{"compound": "CoPt", "space_group": "Pm-3m", "system": "at 4 GPa", "method": "PBEsol", "V/N [Å3/atom]": 12.9, "experimental value": "CoPt (P4/mmm) at ambient pressure: volume = 13.34 Å³/atom (diffraction)"}
{"compound": "SnSSe", "space_group": "P21/m", "method": "LDA", "V/N [Å3/atom]": 23.0}
{"compound": "Pd2In3", "space_group": "P-3m1", "method": "PBE", "V/N [Å3/atom]": 20.7}
{"compound": "Rb2Cu2Ti2PN3", "space_group": "Fmm2", "method": "PBEsol", "V/N [Å3/atom]": 18.3}
{"compound": "sodium (Na)", "space_group": "Im-3m", "method": "PBE", "V/N [Å3/atom]": 37.1, "experimental value": "volume = 37.71 Å³/atom (5 K, diffraction)"}
{"compound": "TiV3O8", "space_group": "Immm", "method": "SevenNet-0 (machine-learned potential)", "V/N [Å3/atom]": 10.5}
{"compound": "Li2CuSb", "space_group": "F-43m", "method": "PET-MAD-S 1.6 (machine-learned potential)", "V/N [Å3/atom]": 15.6}
{"compound": "MgCd2Zn2O5", "space_group": "R3m", "method": "PBE", "V/N [Å3/atom]": 14.0}
{"compound": "Sn3GeO4", "space_group": "Cm", "system": "under uniaxial strain of +1% in the [001] direction", "method": "rev-vdW-DF2", "V/N [Å3/atom]": 17.1}
{"compound": "Rb6ClBr5", "space_group": "C2/m", "system": "+1% isotropic strain within the (100) plane", "method": "PBEsol", "V/N [Å3/atom]": 33.6}
{"compound": "NbZrGe2O8", "space_group": "I-4m2", "method": "r2SCAN+rVV10", "V/N [Å3/atom]": 11.7}
{"compound": "LaHg2", "space_group": "P6/mmm", "method": "LAK", "V/N [Å3/atom]": 29.1, "experimental value": "volume = 25.83 Å³/atom (diffraction)"}
{"compound": "WTiSi4", "space_group": "Cmme", "method": "r²SCAN", "V/N [Å3/atom]": 13.7}
{"compound": "Ti2ZrMoC4", "space_group": "C2/m", "system": "+1.5% isotropic strain within the (001) plane", "method": "r²SCAN", "V/N [Å3/atom]": 11.1}
{"compound": "GeSiC2", "space_group": "P3m1", "system": "+1% isotropic strain within the (0001) plane", "method": "LDA", "V/N [Å3/atom]": 11.2}
{"compound": "Ni3AgCuIn", "space_group": "P-6m2", "system": "at 10 GPa", "method": "PBEsol", "V/N [Å3/atom]": 12.5}
{"compound": "Ba3Ti2SnO9", "space_group": "Cmmm", "system": "under uniaxial strain of -1.2% in the [100] direction", "method": "rigid-ion Morse (force field)", "V/N [Å3/atom]": 13.1}
{"compound": "VNbO4", "space_group": "Cmmm", "system": "at 4 GPa", "method": "PBE", "V/N [Å3/atom]": 10.9}
{"compound": "DyY3Fe4Si4", "space_group": "P4mm", "method": "PBE", "V/N [Å3/atom]": 17.7}
{"compound": "CoRhNi2Cu2", "space_group": "Pmm2", "method": "PET-OMat-S (machine-learned potential)", "V/N [Å3/atom]": 11.8}
{"compound": "WMo", "space_group": "Cmmm", "system": "+2% isotropic strain within the (010) plane", "method": "PBE", "V/N [Å3/atom]": 16.3}
{"compound": "Cd3Hg3Zn2Se8", "space_group": "Cmm2", "method": "PET-OMat-S (machine-learned potential)", "V/N [Å3/atom]": 28.5}
{"compound": "cubic boron arsenide", "space_group": "F-43m", "system": "+1% isotropic strain within the (001) plane", "method": "PBE", "V/N [Å3/atom]": 14.2, "experimental value": "unstrained BAs (F-43m): volume = 13.63 Å³/atom (diffraction)"}
{"compound": "Cu6GaSn", "space_group": "Pmm2", "system": "-1.6% isotropic strain within the (001) plane", "method": "PBEsol", "V/N [Å3/atom]": 12.8}
{"compound": "CoPtNi2", "space_group": "C2/m", "method": "EAM (force field)", "V/N [Å3/atom]": 11.6}
{"compound": "Tm2V5Rh3", "space_group": "Ibam", "method": "PBE", "V/N [Å3/atom]": 17.6}
{"compound": "TaMo", "space_group": "R-3m", "system": "+4.5% isotropic strain within the (0001) plane", "method": "rev-vdW-DF2", "V/N [Å3/atom]": 17.6}
{"compound": "Na3As-type sodium antimonide", "system": "under uniaxial strain of +2% in the [1-100] direction", "method": "PBEsol", "V/N [Å3/atom]": 29.1, "experimental value": "unstrained Na3Sb (P63/mmc): volume = 29.48 Å³/atom (diffraction)"}
{"compound": "LaAsP2", "space_group": "C2/m", "system": "+1.5% isotropic strain within the (010) plane", "method": "PET-OMat-S (machine-learned potential)", "V/N [Å3/atom]": 21.9}
{"compound": "Pb3Si3N8", "space_group": "P-6", "method": "PET-OMAD-S (machine-learned potential)", "V/N [Å3/atom]": 13.6}
{"compound": "TaW2N3", "space_group": "P-62c", "method": "PBEsol", "V/N [Å3/atom]": 10.2}
{"compound": "PtCo3SiS2", "space_group": "R-3m", "method": "PBEsol", "V/N [Å3/atom]": 13.1}